| compound | symmetry | system | measured | functional | remark | result |
|---|---|---|---|---|---|---|
| Cu2Sb | P4/nmm | Co substituting for Cu (12-fold site), under -1.5% of biaxial strain in the (001) plane, 1 in 16 | - | vdW-DF-cx | - | density of states within about 0.4 eV of the Fermi level 0.368 states/eV per atom; spin polarisation near the Fermi level -7.12 % |
| B2 CoFe | Pm-3m | (110) surface, 8.0 Å film | - | PBE | - | surface energy 2.31 J/m2 |
| MoSi₃C₄ | P3m1, #156 | Al-on-Si substitution (AlSi) (site 3 of 3), substituted fraction x = 1/12 | - | r2SCAN | - | lattice constant a 3.119 Å; lattice constant c 10.54 Å; mean distance from the doped site to its 4 nearest neighbours 1.987 Å; change in volume per atom 0.932 % |
| PbHgTe₂ | R3m, #160 | 2D sheet, layer number N = 1 | - | r²SCAN+D3(BJ) | - | energy of formation -0.08 eV/atom |
| VCrBr₆ | - | 2D sheet | - | HSE06 | doubtful: the cells may be in different spin or electronic states, so their differences needn't come from the stated change | electron affinity 6.11 eV |
| VCoSb | F-43m | - | - | vdW-DF-cx | - | largest spin moment on one atom 1.163 μB |
| tiemannite (mercury selenide) | - | (110) surface plane, 8.7 Å thick | - | LDA | - | electron affinity 5.01 eV |
| TiAlN2 | P3m1 | (11-20) surface, 9.5 Å film | - | LDA | - | density of states within about 0.2 eV of the Fermi level 0.427 states/eV per atom |
| SnGe2S5O | P1 | - | - | r2SCAN | - | density 3.455 g/cm³; mean distance to the nearest neighbour 2.095 Å; lattice constant a 5.624 Å; lattice constant b 6.106 Å; lattice constant c 6.925 Å; mean distance from O to its 2 nearest neighbours 1.784 Å |
| PbCdSe₂ | R-3m, #166 | In-on-Pb substitution (InPb), substituted fraction x = 1/7 | - | PET-OMAD-S (machine-learned potential) | - | substitution energy 0.21 eV |
| wolframite-type scandium niobate | P2/c, #13 | - | - | PBE | - | energy of formation -3.08 eV/atom |
| CsPbBr₂Cl | P4/mmm, #123 | - | - | PET-OMAD-S (machine-learned potential) | - | energy of formation -1.44 eV/atom |
| InSbSTe2 | R3m | - | - | HSE06@PBE | - | calculated smallest direct gap 1.318 eV |
| HfReSi | P-62m | (10-10) surface, 6.0 Å film | - | r2SCAN | - | density of states within about 0.2 eV of the Fermi level 0.579 states/eV per atom |
| LaTe3 | Cmcm | sheet, 1 layer | LaTe3 (Cmcm): work function = 4.7 eV (film, 20 nm, (010) face, Kelvin probe force microscopy immediately after exfoliation) | PBE+D3(BJ) | - | work function 4.94 eV |
| WMoS₄ | Pmma, #51 | - | WMoS4 (alloy, P63/mmc): band gap = 1.4 eV (photoluminescence at ambient conditions) | HSE06@PBE | - | calculated widest gap near the Fermi level 1.361 eV; calculated gap between filled and empty levels 1.361 eV |